DFT results

* BaRuIrGe2 (I-4m2), neutral Ge vacancy, simulation box of 25 atoms: r2SCAN+SOC density of states within about 0.4 eV of the Fermi level 0.478 states/eV per atom
* hP12-tungsten diboride: optPBE-vdW density of states within about 0.4 eV of the Fermi level 0.272 states/eV per atom
* FeCo3PtNi3 (R-3m), Mn-on-Fe substitution, 1 out of 4: DFT-HSE06 density of states within about 0.4 eV of the Fermi level 0.286 states/eV per atom, spin polarisation near the Fermi level -43.56 %, net spin moment of the cell 49.1 μB, largest spin moment on one atom 3.910 μB
* Mg2Zr6Co5Ru3 (Pm): SOGGA density of states within about 0.4 eV of the Fermi level 0.570 states/eV per atom, spin polarisation near the Fermi level 14.34 %, largest spin moment on one atom 0.593 μB
* Hf3Ru2Ir (P4/mmm): r2SCAN-L density of states within about 0.4 eV of the Fermi level 0.549 states/eV per atom
* ZrCrGe (P31m): SOGGA density of states within about 0.4 eV of the Fermi level 0.658 states/eV per atom, spin polarisation near the Fermi level 2.42 %, largest spin moment on one atom 1.995 μB
* Sn2SiGe3 (Pmm2), N-on-Ge substitution (next to 2 Ge and 2 Si), 1 out of 12: DFT-HSE06 density of states within about 0.4 eV of the Fermi level 0.143 states/eV per atom
* La4Sn3 (I-43d): r2SCAN+SOC (remark: doubtful: the average over energy may be far from the value at the Fermi level itself, and can even change the other way) density of states within about 0.4 eV of the Fermi level 0.484 states/eV per atom
* Ti3GaC (C2/m), Ta-on-Ti substitution (next to 1 C), 1 out of 18: r2SCAN+rVV10 density of states within about 0.4 eV of the Fermi level 0.659 states/eV per atom
* MgSc3Ni8 (Cm), Co-on-Ni substitution (site 1 of 4), 1 out of 24: DFT-r2SCAN density of states within about 0.4 eV of the Fermi level 0.791 states/eV per atom, spin polarisation near the Fermi level -9.16 %, largest spin moment on one atom 1.650 μB
* Hf2ZrCr2N5 (R-3m), neutral Cr vacancy, simulation box of 40 atoms: DFT-r2SCAN density of states within about 0.4 eV of the Fermi level 0.308 states/eV per atom, spin polarisation near the Fermi level -4.40 %, net spin moment of the cell 15.69 μB, largest spin moment on one atom 2.713 μB
* ordered Hf0.5Zr0.5Cu3 (Pmm2), neutral Cu vacancy (site 3 of 4), simulation box of 32 atoms: DFT-HSE06 density of states within about 0.4 eV of the Fermi level 0.419 states/eV per atom
* KCu4S3 (P4/mmm), Ba-on-K substitution, 1 out of 4: HSE12s density of states within about 0.4 eV of the Fermi level 0.302 states/eV per atom
* Pt5Ag3 (Cmmm), Li-on-Ag substitution (next to 2 Ag and 10 Pt), Li doping level: 16.7%: DFT-r2SCAN density of states within about 0.4 eV of the Fermi level 0.760 states/eV per atom
* Au2Ag3 (I4/mmm), Pt-on-Ag substitution (next to 4 Ag and 8 Au), 1 out of 15: vdW-DF3-opt1 density of states within about 0.4 eV of the Fermi level 0.270 states/eV per atom
* Ga4NP2As (P3m1), neutral Ga antisite on the As site, simulation box of 32 atoms: r2SCAN+D3(BJ)-ATM density of states within about 0.4 eV of the Fermi level 0.065 states/eV per atom
* HgGeTe (P3m1), neutral Hg vacancy, simulation box of 27 atoms: r2SCAN+SOC density of states within about 0.4 eV of the Fermi level 0.142 states/eV per atom
* Nb2PtSi2 (P4/mbm), neutral Si antisite on the Pt site, simulation box of 30 atoms: DFT-r2SCAN density of states within about 0.4 eV of the Fermi level 0.518 states/eV per atom
* Heusler TiCo2Al (Fm-3m): DFT (LDA) density of states within about 0.4 eV of the Fermi level 0.731 states/eV per atom, spin polarisation near the Fermi level 17.85 %, largest spin moment on one atom 0.405 μB [measured: ordered moment = 0.35 μB (for Co)]
* Sn3Ge3Si (Cm), N-on-Ge substitution (site 3 of 6), N doping level: 16.7%: DFT-r2SCAN density of states within about 0.4 eV of the Fermi level 0.165 states/eV per atom
* YAg8Al4 (C2/m), In-on-Al substitution, 1 out of 8: DFT-r2SCAN density of states within about 0.4 eV of the Fermi level 0.319 states/eV per atom
* Ti3CuGa3 (C2/m), neutral Ti antisite on the Ga site (next to 1 Cu, 3 Ga and 7 Ti), simulation box of 42 atoms: r2SCAN+SOC density of states within about 0.4 eV of the Fermi level 0.691 states/eV per atom
* ordered Ta0.375Nb0.625N (P3m1), O-on-N substitution (site 6 of 8), O doping level: 12.5%: DFT-r2SCAN density of states within about 0.4 eV of the Fermi level 0.191 states/eV per atom
* Ti3Rh2NiGaAl2 (Amm2): SG4 density of states within about 0.4 eV of the Fermi level 0.582 states/eV per atom
* CaNb2Ir2 (I4/mmm): DFT-HSE06 density of states within about 0.4 eV of the Fermi level 0.394 states/eV per atom
* SrCa11 (P4/mmm), neutral Ca vacancy (site 3 of 5), simulation box of 24 atoms: DFT (LDA) density of states within about 0.4 eV of the Fermi level 1.245 states/eV per atom
* TaW4Mo (P2_1/m), Ti-on-Ta substitution, 1 out of 4: DFT-PBEsol density of states within about 0.4 eV of the Fermi level 0.430 states/eV per atom
* Pt2CuGa (I4/mmm), neutral Cu vacancy, 32-atom cell: DFT-HSE06 density of states within about 0.4 eV of the Fermi level 0.218 states/eV per atom
* V4CuAgGa2 (Pm): DFT-PBEsol density of states within about 0.4 eV of the Fermi level 0.721 states/eV per atom, shear modulus (Hill average) 59.36 GPa, Young's modulus (Hill average) 158.1 GPa, highest zone-centre vibration of the computed cell 322.9 cm⁻¹, energy of mixing from V2CuGa and V2AgGa in the P21/m structure 11.04 meV/atom, Poisson's ratio (Hill average) 0.331
* Mo3Ga2B2 (Immm): DFT-r2SCAN density of states within about 0.4 eV of the Fermi level 0.640 states/eV per atom
* Nb4Al2CN (P-3m1): WC density of states within about 0.4 eV of the Fermi level 0.374 states/eV per atom
* Pt7Cu2 (P-31m): HISS density of states within about 0.4 eV of the Fermi level 0.584 states/eV per atom